Computed values

- BaFe(SO4)2 (R-3): r2SCAN+U density 4.13 g/cm³, energy above competing phases 16 meV/atom
- LiNb2Se (P4/nmm): r2SCAN+rVV10 net moment 0.0 μB/atom
- YHSe (P-6m2): HSE06 hybrid DFT calculated band gap 2.3 eV
- RbTlI2 (I41/amd): r2SCAN meta-GGA calculated band gap 3.4 eV
- Fe2ClF5 (C2): r2SCAN+U largest atomic moment 4.02 μB, magnetisation 0.00 T, lead of parallel spins over the best other order -121 meV per magnetic atom
- Ba2TaMoO6 (Cmcm): r2SCAN meta-GGA density 7.81 g/cm³, energy above competing phases -4 meV/atom, cohesive energy 6.45 eV/atom
- FeIrSbO6 (P-421m): r2SCAN meta-GGA calculated band gap 0.3 eV
- Sm4Fe3PdO12 (P21/c): r2SCAN meta-GGA (remark: 4f moments left out) net moment 0.0 μB/atom
- RbSn2Cl5 (I4/mcm): r2SCAN+rVV10 density 3.70 g/cm³, energy above competing phases -16 meV/atom, cohesive energy 3.32 eV/atom
- GdPtGe (P-6m2): r2SCAN meta-GGA density 11.60 g/cm³, energy above competing phases 41 meV/atom, cohesive energy 5.67 eV/atom, states at Fermi level 0.49 per eV per atom
- CsRbPt (Pnma): HISS calculated band gap by HISS 2.34 eV, calculated excess of the least direct gap over the band gap by HISS 0.08 eV
- elpasolite Cs2NaScF6 (Fm-3m): DD-r2SCANH with spin-orbit coupling calculated band gap 12.7 eV
- BaRu2O6 (P63/mmc): r2SCAN meta-GGA density 5.59 g/cm³, energy above competing phases 132 meV/atom, cohesive energy 5.06 eV/atom
- KAc(SO4)2 (P-42m): HSE06 hybrid DFT calculated band gap 7.1 eV
- Tl5BiO4 (P-1): r2SCAN meta-GGA net moment 0.0 μB/atom
- Lu3O4F (R-3m): HSE06 hybrid DFT calculated least direct gap 5.60 eV, density 9.48 g/cm³
- strontium zirconate (Imma): HSE06 hybrid DFT calculated band gap 5.2 eV
- GdPd2Al3 (P6/mmm): DFT (PBE) shear modulus 61 GPa, Young's modulus 154 GPa
- Ba2AgBSe4 (Fddd): HSE06 hybrid DFT calculated band gap 2.8 eV
- chalcopyrite MgSnAs2: r2SCAN+rVV10 volume 27 Å³/atom
- chromium borate (Pnma), compare: structure: DFT (PBEsol) volume in PBEsol 8.79 Å³ per atom, formation energy in PBEsol -2.161 eV per atom, largest moment on an atom in PBEsol 2.30 μB; vs experiment: CrBO3 (R-3c): volume = 8.59 Å³/atom (diffraction)
- BaMn7O12 (Pm): r2SCAN meta-GGA net moment 0.1 μB/atom
- Ba2Eu(BO3)2 (C2/m): r2SCAN meta-GGA bulk modulus 82 GPa
- KSbSe3 (P-1): optB86b-vdW density 4.36 g/cm³, energy above competing phases 30 meV/atom